Calculated properties

Within PET-OMat-S (machine-learned potential), hexagonal C2SbTa (P63mc) is found to have a volume of 20.8 Å³ per atom.

Within r²SCAN, trigonal AlBP2 (P3m1) ((0001)-plane biaxial strain: +1%) is found to have a volume of 16.2 Å³ per atom.

Within rigid-ion Morse (force field), TiSiO4 (Cmmm) (-1.6% biaxial strain in the (010) plane) is found to have a volume of 9.1 Å³ per atom.

trigonal Cd3Hg3SSe5 (P3m1) was studied in PBE+D3, where its volume equals 28.4 Å³ per atom.

monoclinic Al6As3P2Sb (Cm) (-0.8% [001] uniaxial strain) was studied in PET-MAD-S 1.6 (machine-learned potential), where its volume equals 23.0 Å³ per atom.

HgZn (P4/mmm) was studied in r²SCAN, where its volume equals 19.5 Å³ per atom.

Within PET-OMat-S (machine-learned potential), monoclinic CaN2Zn2 (P2/m) is found to have a volume of 13.9 Å³ per atom.

Measurements on SiO2 (C2/c) find a volume of 17.22 Å³/atom (diffraction). SiO2 (C2/c) was studied in MACE-MPA-0 (machine-learned potential), where its volume equals 15.8 Å³ per atom.

Within GGA-PBE, trigonal Hf2O6Sn (P-3m1) is found to have a volume of 11.1 Å³ per atom.

Within GGA-PBEsol, L12 Pt3Ge (Pm-3m) is found to have a volume of 15.0 Å³ per atom.

Experimentally, Ir (Fm-3m) has a volume of 14.15 Å³/atom (diffraction). fcc Ir (Fm-3m) was studied in vdW-DF-C09, where its volume equals 14.2 Å³ per atom.

Within GGA-PBE, rhombohedral Pb3Si (R3m) is found to have a volume of 37.3 Å³ per atom.

As measured, unstrained Cu2La (P6/mmm) has a volume of 20.76 Å³/atom (diffraction). hexagonal Cu2La (P6/mmm) ((11-20)-plane biaxial strain: -0.5%) was studied in PET-OMat-S (machine-learned potential), where its volume equals 20.6 Å³ per atom.

tetragonal AsPd5Tl (P4/mmm) (-1% [100] uniaxial strain) was studied in PET-OMat-S (machine-learned potential), where its volume equals 16.9 Å³ per atom.

Measurements on CoO4S (Pnma) find a volume of 11.45 Å³/atom (diffraction). Within PET-OMat-S (machine-learned potential), α-CoO4S is found to have a volume of 11.5 Å³ per atom.

hexagonal CaCd2 (P63/mmc) was studied in GGA-PBEsol, where its volume equals 24.1 Å³ per atom.